Calculated properties

1. bismuth arsenate (BiAsO4) (P2_1/m, monoclinic): hybrid DFT (HSE06) volume 15.3 Å³ per atom [experiment: BiAsO4 (P21/c): volume 13.35 Å³/atom (diffraction)]
2. Zr15WN16 (P-6m2): DFT (r2SCAN) volume 11.9 Å³ per atom
3. RaLa24As23 (C2, monoclinic): r²SCAN+rVV10 volume 27.9 Å³ per atom
4. Ga5AlSb5As (P3m1, trigonal): r²SCAN+rVV10 volume 27.5 Å³ per atom